PBEsol run on cubic GaAgSc2 (space group Fm-3m, no. 225), neutral Ga_{Ag}, 32-atom cell finished: density of states within about 0.4 eV of the Fermi level = 0.805 states/eV per atom
DD-r²SCANH run on trigonal GeBi4Te7 (space group P-3m1, no. 164) finished: calculated widest gap near the Fermi level = 0.865 eV, calculated gap between filled and empty levels = 0.865 eV [expt.: band gap 0.21 eV (powder, temperature dependence of resistivity in the intrinsic region)]
rev-vdW-DF2 run on InGaTeS (space group Pm) finished: shear modulus (Hill average) = 14.21 GPa, Young's modulus (Hill average) = 36.05 GPa, highest zone-centre vibration of the computed cell = 273.5 cm⁻¹, energy of mixing from Ga2TeS and In2TeS in the R3m structure = 11.61 meV/atom, Poisson's ratio (Hill average) = 0.269
HSE06 run on orthorhombic MoW6Ta5 (space group Immm, no. 71) finished: density of states within about 0.4 eV of the Fermi level = 0.552 states/eV per atom
HSE06 run on C54 titanium digermanide(110) surface (space group Fddd, no. 70), 6.5 Å film finished: density of states within about 0.2 eV of the Fermi level = 0.384 states/eV per atom
r²SCAN+SOC run on orthorhombic PdK2Te2 (space group Cmc2_1, no. 36) finished: hole mass (harmonic mean over directions) = 1.337 m_e
rSCAN run on triclinic TiZr3Mg4O12 (space group P-1, no. 2) finished: mean electron effective mass = 1.32 electron masses
r²SCAN+SOC run on tetragonal Pd6TiSr (space group P4/mmm, no. 123), neutral V_{Sr}, 32-atom cell finished: density of states within about 0.4 eV of the Fermi level = 0.668 states/eV per atom
r²SCAN+rVV10 run on trigonal GaIn7Te3Se5 (space group P3m1, no. 156), neutral V_{Se} (site 3 of 5), 48-atom cell, from the pure elements (remark: doubtful: it includes the strain energy of another functional's geometry) finished: formation energy = 2.82 eV
vdW-DF-cx run on NiIn3 (space group P42/mnm), (100) surface, 16.9 Å film finished: density of states within about 0.2 eV of the Fermi level = 0.488 states/eV per atom
BEEF-vdW run on TiAl3-type Pd3In (space group I4/mmm), Si substituting for Pd (site 2 of 2), 1 in 24 finished: density of states within about 0.4 eV of the Fermi level = 0.422 states/eV per atom
r²SCAN run on tetragonal Cu4CsS3 (space group P4/mmm, no. 123), neutral V_{Cu}, 32-atom cell finished: mean outward shift of the defect site's first shell of neighbours = -0.003 Å, largest shift of a host atom = 0.158 Å
HSE06 run on tetragonal MoV2Nb(110) surface (space group P4/mmm, no. 123), 6.5 Å film finished: work function = 4.77 eV
WC run on orthorhombic PtZr2Si2 (space group Immm, no. 71), neutral Pt_{Si}, 35-atom cell, from the pure elements (remark: doubtful: it includes the strain energy of another functional's geometry) finished: formation energy = 0.63 eV
WC run on L12 TaIr3 (space group Pm-3m), In substituting for Ir, 1 in 24 finished: density of states within about 0.4 eV of the Fermi level = 0.393 states/eV per atom
HSEsol run on tetragonal ordered Ba2.5Sr0.5Mg2 (space group P4/mmm, no. 123), Li_{Mg} (site 1 of 2), 1 in 16 finished: density of states within about 0.4 eV of the Fermi level = 0.868 states/eV per atom